With DFT-PBEsol, we obtain for the neutral point defect $\mathrm{V_{Sn}}$ in SnSi$_3$Ge$_4$ in P$\bar{4}$3m (32-atom cell, from the pure elements) a formation energy of 2.53 eV.

Calculations on TiO2 in P3121 with PET-OMAD-S (machine-learned potential) yield a volume of 19.6 Å³ per atom. In the lab, TiO2 (P42/mnm) shows a volume of 10.39 Å³/atom (300 K, diffraction).

With DFT-r2SCAN, we obtain for the (110) surface of RuFe2Ni in P4/mmm (6.3 Å film) a net magnetic moment of 2.15 μB per atom.

With DFT-PBE, we obtain for a (110)-oriented surface of cubic zinc telluride (6.5 Å film) a mean distance to the nearest neighbour of 2.629 Å, a distance between the film's outermost nuclei of 4.704 Å and a shortest distance between two atoms of 2.614 Å.